Calculated properties

Au₂CuPt₃ (C2/m)
functional: PET-MAD-S 1.6 (machine-learned potential)
bulk elastic modulus: 188 GPa

ordered Hf₀.₂₅Ti₀.₇₅N (Cmmm), Pb on the Ti site (site 2 of 2), doped with 16.7% lead
functional: PBE
DOS within ~0.4 eV of EF: 0.498 states/eV per atom

B31 NiSi(001) slab, 11.0 Å thick film
functional: PBEsol
γ_surf: 2.14 J/m2

ordered Sn₀.₅Si₀.₅O₂ (P2), N on the O site (site 2 of 6), doped with 8.33% nitrogen
functional: revPBE
total magnetic moment per cell: 1 μ_B
largest local magnetic moment (spin contribution): 0.530 μ_B

CrSeTe (P3m1), 2D sheet, 3 layers thick
functional: rev-vdW-DF2
mean nearest-neighbor separation: 2.543 Å
distance between the outermost atomic planes: 15.47 Å
average interlayer distance d: 6.176 Å

ordered Si₀.₅Ge₀.₅(100) slab (C2/m), slab thickness 11.9 Å, H-passivated
functional: PBE
valence band maximum below the vacuum level: 4.43 eV

TaSiC2 (R3m), N substituting for C (next to 3 Si and 1 Ta), 1 in 14
functional: PBE
DOS within ~0.4 eV of EF: 0.360 states/eV per atom

In3Al2P2As3 (Cm), neutral Al-on-P antisite (site 2 of 2), 30-atom cell, from the pure elements
functional: r²SCAN
remark: doubtful
formation energy: 3.38 eV

Sb4Sn7Ge (P2)
functional: PET-OMAD-S (machine-learned potential)
ΔEf: 0.03 eV per atom

Ag(0001) slab (R-3m), 7.1 Å thick film
functional: SCC-DFTB (tight binding)
DOS within ~0.2 eV of EF: 0.369 states/eV per atom

ordered ZrSnS₂Te₁.₅Se₀.₅, 2D sheet
functional: PBEsol
mean nearest-neighbor separation: 2.650 Å
distance between the outermost atomic planes: 3.787 Å
cell length a: 7.380 Å
cell length b: 13.62 Å
average distance from Se to its 3 nearest neighbors: 2.685 Å
average distance from Te to its 3 nearest neighbors: 2.919 Å

elpasolite (AlF₆K₂Na), neutral K vacancy defect, 40-site supercell
functional: LAK
computed largest Eg near the Fermi energy: 8.045 eV
computed energy separation between the highest filled and lowest empty states: 0.000 eV

Pt2Si (P-62m), (10-10) surface, 22.5 Å film
functional: LDA
remark: doubtful: it includes the strain energy of another functional's geometry
γ_surf: 2.08 J/m2

Cd4SnSiO8 (F-43m)
functional: SevenNet-0 (machine-learned potential)
isotropic shear modulus μ (Hill approximation): 34.30 GPa
VRH Young's modulus: 94.28 GPa
second-order elastic constant C11: 168.2 GPa
second-order elastic constant C12: 103.3 GPa
second-order elastic constant C44: 35.60 GPa
highest zone-center phonon frequency of the computed cell: 725.6 cm⁻¹

N₃NaSi₂ (Cm), neutral Na vacancy defect, 36-site supercell
functional: PBE0
computed energy separation between the highest filled and lowest empty states: 0.000 eV

HgTe, (110)-cut slab, thickness ~7 Å, Se replacing the outermost Te atoms
functional: PBEsol+D3(BJ)
conduction band minimum below the vacuum level: 4.91 eV

MgO (Fm-3m), (001) surface, 12.7 Å film
functional: PET-OMAD-S (machine-learned potential)
γ_surf: 0.97 J/m2
expt.: surface energy = 1.2 J/m² (rock-salt, (001) face)

zinc-blende GaP (F-43m), (110) surface, 7.7 Å film
functional: PBE+D3(BJ)
γ_surf: 0.99 J/m2
expt.: surface energy = 1.9 J/m² (zinc-blende, (110) face)

Ta2NbC3 (P-3m1), Sn substituting for Nb, 1 in 4
functional: LDA
DOS within ~0.4 eV of EF: 0.342 states/eV per atom

BaSrZrTiO6 (F-43m)
functional: PBEsol
isotropic shear modulus μ (Hill approximation): 101.0 GPa
VRH Young's modulus: 253.7 GPa
highest zone-center phonon frequency of the computed cell: 810.1 cm⁻¹
polycrystalline Poisson's ratio ν (Hill average): 0.256
longitudinal sound velocity vl (polycrystalline): 7.299 km s⁻¹
aggregate shear-wave velocity VS: 4.182 km s⁻¹

pyrite-type O₂Sn, Sb on the Sn site, substituted fraction x = 1/8
functional: optB88-vdW
remark: doubtful: it includes the strain energy of another functional's geometry
energy of substitution: 1.39 eV

Ni₃Pd₂ (I4/mmm), neutral Pd-on-Ni antisite (next to 4 Ni and 8 Pd), supercell of 25 atoms, under palladium-rich conditions
functional: PBE
formation energy: 0.12 eV

PdSn(001) slab (Pnma), 9.4 Å thick film
functional: PBE
remark: doubtful: it includes the strain energy of another functional's geometry
γ_surf: 0.99 J/m2

Al₂GaN₃ (P3m1), neutral N vacancy defect (site 5 of 6), 48-site supercell
functional: r²SCAN
remark: doubtful
total magnetic moment per cell: 0.188 μ_B
largest local magnetic moment (spin contribution): 0.006 μ_B

Ag₆InSn (Pmm2), Ge on the In site, substituted fraction x = 1/4
functional: LDA
DOS within ~0.4 eV of EF: 0.307 states/eV per atom

ordered Sn₀.₂₅Ge₀.₇₅Te₀.₁₂₅S₀.₁₂₅Se₀.₇₅ (Cm)
functional: r2SCAN+rVV10
remark: doubtful: it includes the strain energy of another functional's geometry
ΔEf: -0.23 eV per atom

rock-salt PbSe(001) slab, 15.5 Å thick film
functional: PW91
remark: doubtful: it includes the strain energy of another functional's geometry
γ_surf: 0.20 J/m2

CuS₂ (Pa-3)
functional: PET-OMat-S (machine-learned potential)
volume: 16.3 Å³ per atom
expt.: volume = 16.17 Å³/atom (diffraction)

ordered CuSe₀.₅Te₀.₅ (Pmm2), Ag on the Cu site (8-fold site), substituted fraction x = 1/16
functional: r²SCAN
DOS within ~0.4 eV of EF: 0.421 states/eV per atom

FeNb₄Se₈ (C2/m), 2D sheet, 2 layers thick
functional: PBE+D3(BJ)
remark: doubtful
WF: 5.41 eV

CsCl-type RuSi(110) slab, 4.2 Å thick film
functional: PW91
WF: 4.65 eV

GeNiSiTi(100) slab (Pmn2₁), 7.7 Å thick film
functional: RPBE
DOS within ~0.2 eV of EF: 0.566 states/eV per atom